With DFT-HSE06, we obtain for AgBiP2S6 (P-1, no. 2) (structure relaxed with r2SCAN+rVV10) a calculated band gap of 1.92 eV. In the lab, AgBiP2S6 (P-1) shows a band gap of 1.7 eV (powder, 295 K, diffuse reflectance).

Calculations on Cu2ZnGeSe4 (I-4, no. 82) with vdW-DF2 yield a volume of 25.0 Å³/atom. Experimentally, Cu2ZnGeSe4 (I-42m) has a volume of 21.73 Å³/atom (diffraction).

With revPBE+D3, we obtain for LiF (Fm-3m, no. 225) a bulk modulus of 72 GPa. In experiments on it, the bulk modulus is 67.1 GPa (rocksalt, 293 K).

With optB86b-vdW, we obtain for Co3Al2Si3O12 garnet an isotropic shear modulus of 87.7 GPa, an isotropic Young's modulus of 226 GPa, an isotropic Poisson's ratio of 0.287, an elastic constant C11 of 298 GPa, an elastic constant C12 of 116 GPa and an elastic constant C13 of 116 GPa.

With revPBE+D3, we obtain for chiolite (Na5Al3F14) a volume of 12.0 Å³/atom. As measured, it has a volume of 11.63 Å³/atom (diffraction).

With HSEsol, we obtain for orthorhombic GeS (Pnma, no. 62) a static permittivity of 21.1. Experimentally, it has a static permittivity of 25.1 (along c).

Calculations on pyrite-type ZnS2 (r2SCAN-optimized structure) with G₀W₀@HSE06 yield a calculated band gap of 2.96 eV. Experiment gives it a band gap of 2.7 eV.

Calculations on YbCd6 (I23, no. 197) with DFT-r2SCAN yield a lattice constant a of 15.596 Å. Experiment gives it a = 15.638 Å (diffraction).

With optB88-vdW, we obtain for spinel FeCr2S4 a longitudinal speed of sound of 5.93 km/s, a transverse speed of sound of 3.19 km/s and a Debye temperature of 410 K. When it is measured, the Debye temperature is 250 K (cubic spinel, Moessbauer Debye temperature, Moessbauer spectroscopy).

Calculations on BaMn2As2 (I4/mmm, no. 139) with MS2 (remark: in its own antiferromagnetic order) yield a net moment of 0.00 μB/atom.

With r2SCAN+D3, we obtain for L12 Ni3Al a lattice constant a of 3.507 Å. In the lab, it shows a = 3.56 Å (L12, no ternary addition).

Calculations on orthorhombic As2O5 with DFT-r2SCAN yield an energy of formation of -1.21 eV/atom. As measured, it has a formation enthalpy of -221.1 kcal/mol, or -1.37 eV/atom (298 K).

Calculations on titanite (CaTiSiO5) (C2/c, no. 15) with BLYP yield a volume of 12.2 Å³/atom. Experiment gives it a volume of 11.49 Å³/atom (diffraction).

With DFT-r2SCAN, we obtain for Fe2MnGa (Fm-3m, no. 225) a volume of 12.8 Å³/atom.

With PBE0, we obtain for marcasite FeTe2 (Pnnm, no. 58) a lattice constant a of 5.227 Å, a lattice constant b of 6.261 Å and a lattice constant c of 3.891 Å. When FeTe2 (Pnnm) is measured, a = 5.29, b = 6.27, c = 3.86 Å (on the paper's own axes).

With DFT-HSE06, we obtain for spinel ZnCr2O4 a calculated least direct gap of 4.59 eV.

With rev-vdW-DF2, we obtain for rock-salt TiN (Fm-3m) an elastic constant C33 of 622 GPa, an elastic constant C44 of 167 GPa and an elastic constant C66 of 167 GPa. In experiments on it, the C44 is 163 GPa (cubic).

Calculations on L12 ScAl3 (Pm-3m) with optB86b-vdW yield a bulk modulus of 89 GPa. In the lab, it shows a bulk modulus of 99 GPa (L1_2, 298 K).

Calculations on defect chalcopyrite HgGa2Se4 (I-4) with revPBE+D3 yield a volume of 25.0 Å³/atom.

With optB86b-vdW, we obtain for CsErZnSe3 (Cmcm) (remark: 4f levels left out) a calculated band gap of 2.12 eV. As measured, it has an optical gap of 2.56 eV (for the face normal to the 10.9 Å axis, at an unstated temperature, by optical absorption, on a single crystal).

With rVV10, we obtain for La2O2Te (I4/mmm, no. 139) a lattice constant a of 4.165 Å and a lattice constant c of 13.225 Å. As measured, it has a = 4.123, c = 13.096 Å (diffraction).

With r2SCAN-L, we obtain for epsilon-FeSi (P213, no. 198) a lattice constant a of 4.426 Å. In experiments on it, a = 4.49 Å (B20, powder, mechanically alloyed, formed alongside B2 Fe(Al,Si)).

Calculations on beta-LiGaO2 with optB86b-vdW yield an elastic constant C33 of 156 GPa, an elastic constant C44 of 48.3 GPa and an elastic constant C66 of 49.8 GPa.

With DFT-r2SCAN, we obtain for akimotoite (MgSiO3) (R-3) an energy of formation of -2.96 eV/atom. Experimentally, it has a formation enthalpy of -1509 kJ/mol, or -3.128 eV/atom (akimotoite, 298 K).